{"compound": "RbMgPt4", "space_group": "Cmmm", "method": "r²SCAN", "magnetic moment [μB per atom]": 0.00}
{"compound": "Al₃Pd₂Gd", "space_group": "No. 191", "experimental value": "volume = 17.60 Å³/atom (diffraction)", "method": "GGA-PBE", "atomic volume [A^3/atom]": 18.0}
{"compound": "Mn₄As₃", "space_group": "No. 119", "method": "r²SCAN", "magnetic moment [μB per atom]": 0.05}
{"compound": "Ni₄Ta₅P₄", "space_group": "No. 87", "system": "element: Ni, temperature: 1600, vacancies: 2", "method": "PET-MAD, by classical dynamics", "remark": "an upper limit", "log₁₀ D*(Ni) (value or upper bound, 1600 K, 2% Ni vacancies, uMLIP MD) [cm²/s]": -8.07}
{"compound": "GaLiS₂", "space_group": "No. 152", "experimental value": "GaLiS2 (Pna21): density = 2.94 g/cm³ (calculated X-ray density)", "method": "r2SCAN+rVV10", "crystallographic density D_x [g cm⁻³]": 3.03, "atomization energy per atom [eV atom⁻¹]": 3.80}
{"compound": "Cu₂BaS₂", "space_group": "No. 139", "experimental value": "Cu2BaS2 (α, Pnma): band gap = 2.3 eV", "method": "HSE", "calculated direct gap E_g^dir [eV]": 1.45}
{"compound": "RuCuLiF₆", "space_group": "No. 5", "method": "r2SCAN+rVV10", "atomic volume [A^3/atom]": 10.7}
{"compound": "Co8H", "space_group": "R-3m", "method": "r²SCAN", "largest atom-resolved magnetic moment [μ_B]": 1.97, "magnetization [T]": 0.00, "absolute spin polarisation at the Fermi level [%]": 0.0, "energetic preference for ferromagnetism over the lowest-lying alternative ordering [meV per magnetic atom]": -12}
{"compound": "SnCaBr₄", "space_group": "No. 12", "method": "r2SCAN+rVV10", "formation energy from the elements [eV atom⁻¹]": -1.54}
{"compound": "AlNiLa", "space_group": "No. 189", "method": "r²SCAN", "crystallographic density D_x [g cm⁻³]": 6.20, "E_hull (compound itself excluded from the hull) [meV atom⁻¹]": 35, "atomization energy per atom [eV atom⁻¹]": 4.55, "D(E_F) [per eV per atom]": 0.78}
{"compound": "NiCuCs₃O₅", "space_group": "No. 12", "method": "r²SCAN", "calculated bandgap energy [eV]": 0.50}
{"compound": "Ag₆CrGe₆", "space_group": "No. 164", "method": "GGA-PBE", "atomic volume [A^3/atom]": 18.4}
{"compound": "AgPaB₂O₆", "space_group": "No. 148", "method": "r2SCANh", "atomic volume [A^3/atom]": 12.6}
{"compound": "Na₈Rb₂O₅", "space_group": "No. 139", "method": "GGA-PBE", "crystallographic density D_x [g cm⁻³]": 2.96, "E_hull (compound itself excluded from the hull) [meV atom⁻¹]": 8, "atomization energy per atom [eV atom⁻¹]": 2.85}
{"compound": "Bi₄Ba₄O₁₁", "space_group": "No. 2", "method": "r²SCAN", "crystallographic density D_x [g cm⁻³]": 7.74, "E_hull (compound itself excluded from the hull) [meV atom⁻¹]": 57, "atomization energy per atom [eV atom⁻¹]": 4.54}
{"compound": "FeLiF₄", "space_group": "No. 152", "method": "r2SCAN+U", "atomic volume [A^3/atom]": 14.6}
{"compound": "Fe₂CaS₄", "space_group": "No. 66", "method": "r²SCAN", "largest atom-resolved magnetic moment [μ_B]": 3.32, "magnetization [T]": 0.00, "energetic preference for ferromagnetism over the lowest-lying alternative ordering [meV per magnetic atom]": -517}
{"compound": "TcReMn₂O₆", "space_group": "No. 146", "method": "r2SCAN+U", "crystallographic density D_x [g cm⁻³]": 7.33, "E_hull (compound itself excluded from the hull) [meV atom⁻¹]": 54}
{"compound": "MoWCaO₇", "space_group": "No. 2", "method": "r²SCAN", "atomic volume [A^3/atom]": 15.0}
{"compound": "NpP₂", "space_group": "No. 107", "method": "r²SCAN", "magnetic moment [μB per atom]": 0.03}
{"compound": "Al₂Mn₈WV₃Si₂", "space_group": "No. 123", "system": "double counting: fixed, kelvin: 600", "method": "PBEsol+DMFT at 600 K with a fixed double counting", "relative DMFT spectral weight of the magnetic ions at the poorer gap edge (taken as 0 for no gap or a gap set by a wide band) [%]": 0.0}
{"compound": "CrMoCl6", "space_group": "P-31m", "method": "r2SCAN+U", "atomic volume [A^3/atom]": 26.8}
{"compound": "Cu₂BaAs₂", "space_group": "No. 139", "method": "GGA-PBE", "formation energy from the elements [eV atom⁻¹]": -0.53}
{"compound": "Pb2O3", "space_group": "R3c", "experimental value": "Pb2O3 (P21/c): formation enthalpy = -491.7 kJ/mol (298 K)", "method": "optB86b-vdW", "formation energy from the elements [eV atom⁻¹]": -1.05}
{"compound": "Rb3Al2(PO4)3", "space_group": "Cmc21", "method": "r²SCAN", "crystallographic density D_x [g cm⁻³]": 3.03, "E_hull (compound itself excluded from the hull) [meV atom⁻¹]": 6, "atomization energy per atom [eV atom⁻¹]": 5.40}
{"compound": "Fe₂O₃", "space_group": "No. 152", "experimental value": "Fe2O3 (R-3c): cohesive energy = 2404.3 kJ/mol, or 4.9838 eV per atom (298 K); Fe2O3 (hematite, R-3c): density = 5.26 g/cm³ (specific gravity)", "method": "GGA-PBE", "crystallographic density D_x [g cm⁻³]": 3.67, "E_hull (compound itself excluded from the hull) [meV atom⁻¹]": 30, "atomization energy per atom [eV atom⁻¹]": 5.09}
{"compound": "monoclinic MnCuO₂", "experimental value": "ordered moment = 3.03 μB (for Mn, 4 K, neutron powder diffraction)", "method": "r²SCAN", "largest atom-resolved magnetic moment [μ_B]": 3.26, "magnetization [T]": 0.00, "energetic preference for ferromagnetism over the lowest-lying alternative ordering [meV per magnetic atom]": -49}
{"compound": "ZnTl₂SiTe₄", "space_group": "No. 121", "method": "r2SCAN+rVV10", "atomic volume [A^3/atom]": 30.2}
{"compound": "KMn4AsS3", "space_group": "Cmcm", "method": "r²SCAN", "magnetic moment [μB per atom]": 0.00}
{"compound": "SnCu₃Ba₄O₉", "space_group": "No. 223", "method": "a study of an altermagnet's splitting in HSE06 (with r2SCAN's k-mesh correction)", "remark": "from a coarse k-mesh", "HSE06 mean altermagnetic band splitting [eV]": 0.023}
{"compound": "ScNi5", "space_group": "P6/mmm", "method": "r²SCAN", "bulk modulus [GPa]": 178}
{"compound": "MnBeF₄", "space_group": "No. 88", "method": "r2SCAN+U", "atomic volume [A^3/atom]": 9.8}